1. WMoNaK$_3$O$_8$ [P3m1]: r²SCAN (remark: without LO-TO splitting) maximum zone-center phonon frequency (no LO-TO splitting) 959 cm-1
2. hexagonal HgO, [0001] axis strained by +2.4%, remaining dimensions unchanged: HSE06+D3 (remark: without LO-TO splitting) maximum zone-center phonon frequency (no LO-TO splitting) 638 cm-1
3. InCd$_2$CuSe$_4$ [Cm], ε$_{biax}$ = +2% in the (010) plane: r²SCAN (remark: without LO-TO splitting) maximum zone-center phonon frequency (no LO-TO splitting) 200 cm-1
4. TiBaP$_2$ [R$\bar{3}$m]: PBEsol (remark: without LO-TO splitting) maximum zone-center phonon frequency (no LO-TO splitting) 305 cm-1
5. spinel In$_2$CdO$_4$ [Fd$\bar{3}$m], ε$_{biax}$ = +1.2% in the (111) plane: PBEsol (remark: without LO-TO splitting) maximum zone-center phonon frequency (no LO-TO splitting) 570 cm-1
6. Sn$_2$CaBr$_6$ [R$\bar{3}$m], in the unit cell of CaPb$_2$Br$_6$: r²SCAN+rVV10 (remark: without LO-TO splitting) maximum zone-center phonon frequency (no LO-TO splitting) 225 cm-1
7. 8H-SiC: r²SCAN (remark: without LO-TO splitting) maximum zone-center phonon frequency (no LO-TO splitting) 965 cm-1 [expt.: SiC (3C (zinc blende), F-43m): highest zone-centre phonon 797.5 cm⁻¹ (292 K, FTIR reflectance)]
8. ZnRb$_4$P$_2$ [R$\bar{3}$m]: HISS (remark: without LO-TO splitting) maximum zone-center phonon frequency (no LO-TO splitting) 420 cm-1
9. alpha-O [C2/m], at 1.5 GPa: HSE06+D3 (remark: without LO-TO splitting) maximum zone-center phonon frequency (no LO-TO splitting) 1740 cm-1
10. Ca$_2$SCl$_2$ [P$\bar{3}$m1]: HSE06+D3(BJ) (remark: without LO-TO splitting) maximum zone-center phonon frequency (no LO-TO splitting) 301 cm-1
11. Zr$_2$N [I4$_1$/amd], ε$_{biax}$ = +1.5% in the (001) plane: HSE06 (remark: without LO-TO splitting) maximum zone-center phonon frequency (no LO-TO splitting) 546 cm-1
12. BiFeLa$_3$ [R3m], ε$_{biax}$ = +2% in the (0001) plane: AM05 (remark: without LO-TO splitting) maximum zone-center phonon frequency (no LO-TO splitting) 130 cm-1
13. GaAuSe$_2$ [P4$_2$/m], ε$_{biax}$ = -1% in the (110) plane: PET-OMat-S (machine-learned potential) (remark: without LO-TO splitting) maximum zone-center phonon frequency (no LO-TO splitting) 271 cm-1
14. Sr4TeSe3 [R-3m]: r²SCAN+D4 (remark: without LO-TO splitting) maximum zone-center phonon frequency (no LO-TO splitting) 188 cm-1
15. CIN [R3m], under an applied pressure of 1 GPa: LDA (remark: without LO-TO splitting) maximum zone-center phonon frequency (no LO-TO splitting) 2158 cm-1 [expt.: CIN (R3m) at ambient pressure: highest zone-centre phonon 2172 cm⁻¹ (78 K, Raman)]
16. GaIn$_6$P$_2$As$_5$ [R3m]: PBEsol (remark: without LO-TO splitting) maximum zone-center phonon frequency (no LO-TO splitting) 319 cm-1
17. In$_3$Ag$_4$Cu [P$\bar{6}$m2]: PBEsol (remark: without LO-TO splitting) maximum zone-center phonon frequency (no LO-TO splitting) 205 cm-1
18. VW$_2$Ta$_3$ [P4/mmm]: SG4 (remark: without LO-TO splitting) maximum zone-center phonon frequency (no LO-TO splitting) 240 cm-1
19. Ga2Al2P3Sb [C2], at 6 GPa: r²SCAN (remark: without LO-TO splitting) maximum zone-center phonon frequency (no LO-TO splitting) 477 cm-1
20. InAg$_2$Ca [Fm$\bar{3}$m]: PET-OMAD-S (machine-learned potential) (remark: without LO-TO splitting) maximum zone-center phonon frequency (no LO-TO splitting) 204 cm-1
21. 1T-SiTe$_2$, [11$\bar{2}$0] axis strained by +2%, remaining dimensions unchanged: rVV10 (remark: without LO-TO splitting) maximum zone-center phonon frequency (no LO-TO splitting) 268 cm-1
22. Al$_2$Mn [P4/mmm]: PET-OMat-S (machine-learned potential) (remark: without LO-TO splitting) maximum zone-center phonon frequency (no LO-TO splitting) 390 cm-1
23. CrInO$_2$ [R$\bar{3}$m], ε$_{biax}$ = +1.5% in the (11$\bar{2}$0) plane: HSE06 (remark: without LO-TO splitting) maximum zone-center phonon frequency (no LO-TO splitting) 609 cm-1
24. Rh4PtAl5 [P4/mmm]: PET-MAD-S 1.6 (machine-learned potential) (remark: without LO-TO splitting) maximum zone-center phonon frequency (no LO-TO splitting) 398 cm-1
25. Ga$_2$SbS$_4$ [I4/m], +2.4% (001) biaxial strain, out-of-plane dimension fixed: MACE-MPA-0 (machine-learned potential) (remark: without LO-TO splitting) maximum zone-center phonon frequency (no LO-TO splitting) 364 cm-1
26. NiAs-type AlP, under an applied pressure of 2 GPa: MACE-MPA-0 (machine-learned potential) (remark: without LO-TO splitting) maximum zone-center phonon frequency (no LO-TO splitting) 299 cm-1
27. GaCdNi [Amm2]: r²SCAN (remark: without LO-TO splitting) maximum zone-center phonon frequency (no LO-TO splitting) 276 cm-1
28. Zn$_2$Hg$_3$Te$_5$ [R3m]: r²SCAN (remark: without LO-TO splitting) maximum zone-center phonon frequency (no LO-TO splitting) 182 cm-1
29. K$_3$CsFr$_2$Cl$_6$ [C2/m], in the unit cell of Fr$_2$CsK$_3$Br$_6$: PBEsol (remark: without LO-TO splitting) maximum zone-center phonon frequency (no LO-TO splitting) 120 cm-1
30. TaAs [I4$_1$md], [001] axis strained uniaxially by +1%: r²SCAN (remark: without LO-TO splitting) maximum zone-center phonon frequency (no LO-TO splitting) 255 cm-1 [expt.: unstrained TaAs (non-centrosymmetric body-centred tetragonal, I41md): highest zone-centre phonon 260.9 cm⁻¹ (single crystal, 300 K, polarized Raman scattering)]
31. β-HgS, ε$_{biax}$ = +1% in the (001) plane: Stillinger-Weber (force field) (remark: without LO-TO splitting) maximum zone-center phonon frequency (no LO-TO splitting) 347 cm-1 [expt.: HgS (F-43m): highest zone-centre phonon 177 cm⁻¹ (film, optical spectra)]
32. WV$_7$ [I4/mmm]: r²SCAN (remark: without LO-TO splitting) maximum zone-center phonon frequency (no LO-TO splitting) 280 cm-1